C7H12Cl6N6O6 (C2): theory against experiment

Volume: calculated: PET-OMat-S+D3(BJ) (machine-learned potential) 12.03 Å³/atom; HSE06+D3(BJ) 12.03 Å³/atom; r²SCAN+rVV10 11.53 Å³/atom; vdW-DF-cx 11.24 Å³/atom; rVV10 11.74 Å³/atom; r²SCAN+D4 11.58 Å³/atom; r²SCAN+D3(BJ) 11.71 Å³/atom | measured: 12.30 Å³/atom (295 K, diffraction)